DFT (PBEsol) gives trigonal Rb2Hg7 [P-3m1] a lattice parameter a of 6.853 Å and a cell parameter along the c axis of 6.458 Å. In experiments on it, a = 6.843, c = 6.577 Å (Rietveld refinement of powder diffraction data).

SCAN predicts that hexagonal Ti6GaBSb [P-6] has a DOS near E_F (about ±0.4 eV) of 0.707 states/eV per atom.

MACE-MPA-0 (machine-learned potential) predicts that orthorhombic TiAl [Amm2] has an enthalpy of formation of -0.3 eV atom⁻¹. Measurements on TiAl (P4/mmm) find a formation enthalpy of -17.4 kcal/mol (298 K).

DFT (PBEsol) gives WSiC2 [R3m] (remark: doubtful: it includes the strain energy of another functional's geometry) an enthalpy of formation of 0.3 eV atom⁻¹.

HSE06@PBE gives a 2D sheet of 2H-MoTe2 (number of layers: 1) an ionization energy of 4.9 eV. In experiments on MoTe2 (P63/mmc), the ionisation energy is 4.9 eV ((0001) face, photoemission).

DFT-LDA gives the (1 1 0) facet of B2 CoFe [Pm-3m] (slab thickness = 7.9 Å) a total magnetic moment per atom of 2.2 Bohr magnetons per atom.

DFT (PBE) gives monoclinic Fe2GaAs [P21] (remark: doubtful: the gap is so narrow that the bands may be crossed or inverted) a computed direct gap E_g,dir of 0.048 eV.

DFT (PBEsol) predicts that hexagonal BeZrB [P-6m2] has a DOS near E_F (about ±0.4 eV) of 0.443 states/eV per atom.

HSE06 hybrid DFT predicts that the (1 1 0) facet of rock-salt PbSe (slab thickness = 13.2 Å) has an EA of 3.5 eV. In the lab, PbSe (Fm-3m) shows an electron affinity of 4.2 eV.

DFT (PBE) predicts that orthorhombic GeSnSi2O8 [Immm] has an enthalpy of formation of -2.0 eV atom⁻¹.

RPBE gives the (11-20) facet of hexagonal CoAg [P-6m2] (slab thickness = 5.4 Å) a total magnetic moment per atom of 0.9 Bohr magnetons per atom.

DFT (PBEsol) gives the (0 0 1) facet of monoclinic ordered Ge0.5Si0.5O2 [C2] (slab thickness = 6.3 Å) an average nearest-neighbor distance of 1.641 Å, an extent of the slab's atomic coordinates along the surface normal of 6.079 Å and a minimum atomic pair distance r_min of 1.629 Å.